Simulation summary

With PBE, we obtain for cubic tantalum nitride a V/N of 10.6 Å3/atom. As measured, TaN (P6/mmm) has a volume of 11.31 Å³/atom (diffraction).
With SevenNet-0+D3(BJ) (machine-learned potential), we obtain for CdHg$_{2}$Se$_{3}$ [P3m1, #156] a V/N of 29.3 Å3/atom.
Calculations on GeSc$_{2}$S$_{2}$Te$_{2}$ [R3m, #160] with rev-vdW-DF2 yield a V/N of 26.3 Å3/atom.
Calculations on Sr3HfTiO7 [I4mm] (-2% biaxial strain in the (110) plane) with r2SCAN yield a V/N of 13.5 Å3/atom.
Calculations on GeBi$_{2}$SeTe$_{3}$ [Imm2, #44] with PET-OMat-S (machine-learned potential) yield a V/N of 35.3 Å3/atom.
With AM05, we obtain for Sc [Im-3m] a V/N of 24.0 Å3/atom. In the lab, Sc (P63/mmc) shows a volume of 24.81 Å³/atom (diffraction).
Calculations on zinc-blende boron phosphide (+1.6% equibiaxial strain in (001)) with PW91 yield a V/N of 12.1 Å3/atom. Experiment gives unstrained BP (F-43m) a volume of 11.68 Å³/atom (diffraction).
With PBEsol, we obtain for ordered Sn$_{0.5}$Ge$_{0.5}$ [Pmma, #51] (under uniaxial strain of -1.6% in the [100] direction) a V/N of 28.4 Å3/atom.
With PBE, we obtain for Sc2AlN3 [P-3m1] a V/N of 10.5 Å3/atom.
Calculations on AgCl [Pm-3m] with PBE yield a V/N of 20.1 Å3/atom. Measurements on AgCl (Fm-3m) find a volume of 21.33 Å³/atom (diffraction).
With r2SCAN, we obtain for HfCo$_{5}$NiGe$_{6}$ [Cmm2, #35] (external pressure of 10 GPa) a V/N of 12.3 Å3/atom.
Calculations on ordered Hf$_{0.25}$Ti$_{0.75}$N [R$\bar{3}$m, #166] (under uniaxial strain of -1% in the [0001] direction) with PBEsol yield a V/N of 9.8 Å3/atom.